When Hf2RuRh in Fm-3m is calculated with HSE06, the softest optical mode frequency at q = 0 (negative if unstable) is 143.8 cm^-1.
When Y3Ni2Au in P4/mmm is calculated with PBEsol+DMFT, the largest lasting magnetic moment of any d shell in the paramagnetic regime is 0.063 μB, the largest unscreened (instantaneous) d-shell local moment is 1.008 μB and the effective mass enhancement is 1.133.
When Ba2BiNbO6 in C2/m is calculated with HSE06, the formation energy is -2.50 eV/atom.
When Be2CuInTe4 in I-42m is calculated with DD-r2SCANH, the calculated minimum direct energy gap is 2.166 eV.
We ran BEEF-vdW on Sc3CoIn2 in P4/mmm and found that its formation energy is -0.40 eV/atom.
When CaAg2SeTe in P3m1 is calculated with PET-OMAD-S (machine-learned potential), the average volume per atom is 24.3 Å3/atom.
We ran PBEsol on BiOF in R-3m (fixed ErOF cell) and found that its softest optical mode frequency at q = 0 (negative if unstable) is 77.22 cm^-1.
We ran OFR2 on La2AgGa3 in P3m1 (at 1.5 GPa) and found that its average volume per atom is 22.7 Å3/atom.
When Hg2Cd2SeTe3 in Fmm2 is calculated with HSE06, the calculated electronic band gap is 0.64 eV.
When stannite Cu2ZnGeSe4 in I-42m is calculated with HISS, the calculated minimum direct energy gap is 1.416 eV. Experimentally, Cu2ZnGeSe4 (I-4) has a band gap of 1.38 eV (powder, diffuse reflectance).
We ran HSE06 on NiCN2 in R-3m (remark: doubtful: two programs disagree under PBEsol) and found that its calculated electronic band gap is 3.13 eV.
When Mg2Hg4Se3S3 in P1 is calculated with HSE06, the calculated electronic band gap is 1.34 eV.
We ran WC on LaScPt2Zn in I-4m2 (-1.5% (001) biaxial strain) and found that its density of states within about 0.2 eV of the Fermi energy is 0.701 states/eV per atom.
When B3PAsSb in Cm (-1.6% axial strain in the [100] direction) is calculated with PET-OMAD-S (machine-learned potential), the average volume per atom is 13.9 Å3/atom.
We ran r2SCAN on Ga4Al3P3Sb4 in R3m ([0001]–[1-100] shear strain: +2.25%) and found that its strain-induced change in total energy is 1.391 meV/atom and its σ_shear is 0.793 GPa.
When CsAg2F3 in Immm is calculated with HSE06, the ρ_calc is 5.631 g cm⁻³, the nearest-neighbor distance averaged over all atoms is 2.500 Å, the cell parameter a is 3.935 Å, the unit cell dimension b is 4.861 Å, the lattice parameter c is 12.51 Å and the average first-shell bond length around the F site is 2.424 Å.